First-principles data

| crystal | space group | system | method | remark | result | observed |
|---|---|---|---|---|---|---|
| SnSi4Ge5 | I-4 | substitutional Ga impurity at the Si site, site fraction 1/12 | GFN1-xTB (tight binding) | - | theoretical largest gap near EF 0.373 eV; theoretical energy gap between occupied and unoccupied states 0.000 eV | - |
| W2MoSiGe5 | C2 | - | DFT-LDA | - | mass density 11.00 g/cm^3; nearest-neighbor distance averaged over all atoms 2.589 Å; a-axis length 4.716 Å; b-axis lattice constant 8.194 Å; lattice parameter c 6.679 Å; conventional unit cell angle β 90.19 deg | - |
| magnesium hafnate (MgHfO3) | R3c | - | PW91 | doubtful: it includes the strain energy of another functional's geometry | formation energy per atom -3.21 eV atom⁻¹ | - |
| BiSb3Te6 | - | nanosheet | GGA-PBEsol | - | IP 4.33 eV | - |
| HfSiO4 | I41/amd | (110) surface, 4.7 Å film | DFT-LDA | - | E_vac − E_CBM 4.36 eV | - |
| (10-10) hcp gold surface | - | thickness t = 20.2 Å | PET-OMat-S (machine-learned potential) | - | surface energy γ 0.64 J/m2 | Au (Fm-3m): mean surface energy = 1.4 J/m² (solid-vapor) |
| HZO (HfZrO4) | Pmmn | (100)-oriented surface, thickness t = 5.4 Å | GGA-PBE | - | IP 4.83 eV | - |
| (111) L12 MnNi3 surface | Pm-3m | thickness t = 6.1 Å | MACE-MPA-0 (machine-learned potential) | - | surface energy γ 2.07 J/m2 | - |
| PdNiBi2 | P-3m1 | - | GGA-PBEsol | - | atomic volume 20.5 A^3/atom | - |
| WSnTeSe3 | C2/m | - | DFT-LDA | - | density of states within about 0.4 eV of the Fermi energy 0.470 states/eV per atom | - |
| Sc2SeTe2 | - | neutral missing Te atom (6-fold site) in a sheet, 35-atom host supercell | HSE03 | doubtful | IP 5.10 eV | - |
| CoNi3GeSi3 | Imm2 | - | GGA-PBEsol | doubtful: the cell and its end members may not have kept one structure | mixing energy relative to Ni4GeSi3 and Co4GeSi3 in the Amm2 structure -29.23 meV atom⁻¹ | - |
| Ge7C | P-43m | neutral Ge vacancy (next to 4 Ge), 32-atom cell, C-rich | GGA-PBEsol | - | energy of formation 1.54 eV | - |
| E-phase TiNiSi | - | - | DFT-LDA | - | atomic volume 12.4 A^3/atom | volume = 13.19 Å³/atom (diffraction) |
| In2GaAlN4 | I-4 | ε_biaxial = +1.5%, strain plane (001) | GGA-PBEsol | - | a-axis length 4.803 Å; lattice parameter c 9.099 Å | - |
| CaWO4 | I41/amd | - | GGA-PBE | - | highest Γ-point phonon frequency of the simulation cell 938.7 cm-1 | - |